Calculated properties

bcc niobium(311) surface, thickness t = 4.0 Å by PET-OMAD-S (machine-learned potential) -> surface energy 2.48 J/m2 [lab value: Nb (Im-3m): mean surface energy = 2.1 J/m² (high temperature, printed temperature unit doubtful)]
gamma-germanium nitride, C-for-N substitution (C_N), 1 of 16 replaced by TPSS (remark: doubtful: it includes the strain energy of another functional's geometry) -> substitution energy 2.86 eV
hexagonal tungsten trioxide(11-20) surface (P6/mmm, No. 191), thickness t = 8.6 Å by GGA-PBE -> electron affinity 6.21 eV [lab value: WO3 (P21/c): electron affinity = 6.4 eV]
In4P3As (R3m), Cd substituting for In (site 4 of 4), 1 in 16 by r²SCAN -> lattice constant a 4.200 Å, lattice constant c 41.43 Å, mean distance from the doped site to its 4 nearest neighbours 2.563 Å, change in volume per atom -0.153 %
SnGeSeTe (R3m), (11-20) surface, 10.6 Å film by HSE -> electron affinity 4.09 eV
hexagonal NbSiC2 (P63mc, No. 186) by rVV10 -> density of states within about 0.4 eV of the Fermi level 0.405 states/eV per atom
hcp platinum(11-20) surface, thickness t = 5.5 Å by GGA-PBE -> surface energy 1.79 J/m2 [lab value: Pt (phase not stated): mean surface energy = 2.28 J/m² (at melting point)]
tetragonal GeSiO4 (I41md, No. 109) by PBE0 -> theoretical band gap 5.83 eV
orthorhombic CrTaO4 (chromium tantalate) (Cmmm, No. 65), (100) surface plane, thickness t = 9.7 Å by AM05 (remark: doubtful: it includes the strain energy of another functional's geometry) -> surface energy 1.53 J/m2
IrCuAl2 (Cmme), neutral Al vacancy (12-fold site), 32-atom cell by r²SCAN+SOC -> density of states within about 0.4 eV of the Fermi level 0.209 states/eV per atom
trigonal ZrSeTe (P3m1, No. 156), 2D sheet, 4-layer stack by PBE+D3(BJ) -> density of states within about 0.2 eV of the Fermi level 0.254 states/eV per atom
monoclinic In4AlGaN6 (Cm, No. 8), neutral In vacancy defect (v_In) (site 1 of 4), pure-element reservoirs, 36-atom supercell by GGA-PBE -> formation energy 5.68 eV
tetragonal LaCuOSe (lanthanum copper oxyselenide) (P4/nmm, No. 129) by PW91 -> theoretical smallest direct gap 1.487 eV [lab value: band gap = 2.8 eV (powder, diffuse reflectance absorption edge)]
half-Heusler TiNiSi(110) surface, thickness t = 7.9 Å by GGA-PBE (remark: doubtful: the gap is so narrow that the bands may be crossed or inverted) -> theoretical smallest direct gap 0.177 eV
L10 AuCu(110) surface (P4/mmm, No. 123), thickness t = 4.0 Å by WC -> density of states within about 0.2 eV of the Fermi level 0.341 states/eV per atom
orthorhombic GaAlN2(100) surface (Pmn21, No. 31), thickness t = 4.8 Å by GGA-PBE -> electron affinity 3.88 eV
WTe2 (tungsten ditelluride), Se-for-Te substitution (Se_Te) in a sheet, 1 of 24 replaced by GGA-PBEsol -> ionization potential 4.75 eV
L12 Ni3Fe(111) surface (Pm-3m, No. 221), thickness t = 4.1 Å by DFT-LDA -> theoretical band gap 0.00 eV
hexagonal RbKBa6 (P-6m2, No. 187) by PET-OMat-S (machine-learned potential) -> volume 68.7 Å³/atom
CsRbO2 (Imm2) by GGA-PBEsol -> static dielectric constant 6.9
rhombohedral TiNiSi4(11-20) surface (R-3m, No. 166), thickness t = 7.3 Å by GGA-PBE -> mean distance to the nearest neighbour 2.349 Å, distance between the film's outermost nuclei 5.563 Å, shortest distance between two atoms 2.283 Å
2H-tungsten diselenide, neutral W vacancy defect (v_W), biaxial ε∥ = +0.8% on (0001), 24 atoms/cell by SCAN -> net spin moment of the cell 1.982 μB, largest spin moment on one atom 0.268 μB
CdZnTe2 (I-42d) by GGA-PBEsol -> formation energy -0.39 eV/atom
hexagonal NbWSe4 (P-6m2, No. 187), neutral Se vacancy defect (v_Se) (next to 3 Nb), 24-atom simulation cell by optB88-vdW -> density of states within about 0.4 eV of the Fermi level 0.251 states/eV per atom